Simulation summary

According to r2SCAN+U, CeNiPuO6 [No. 163] has a magnetic moment of 0.00 μ_B/atom.
At the r2SCAN level, CaCo9Si4 [No. 140] shows a magnetic moment of 0.66 μ_B/atom.
According to r2SCAN, TaCo4Cu [No. 216] has a magnetic moment of 0.94 μ_B/atom.
According to r2SCAN+U, NaAg2UCl8 [P-1] has a magnetic moment of 0.08 μ_B/atom.
According to r2SCAN, CeIrH4 [No. 15] has a magnetic moment of 0.00 μ_B/atom.
At the r2SCAN level, CoPt9Zn2 [No. 123] shows a magnetic moment of 0.00 μ_B/atom.
At the r2SCAN+rVV10 level, LaEuTe2 [No. 166] shows a magnetic moment of 0.00 μ_B/atom.
Measurements on BaFeO3 (cubic perovskite, Pm-3m) find a saturation moment per atom of 0.7 μB (powder, in a saturating field, magnetisation). According to r2SCAN+U, BaFeO3 [No. 194] has a magnetic moment of 0.00 μ_B/atom.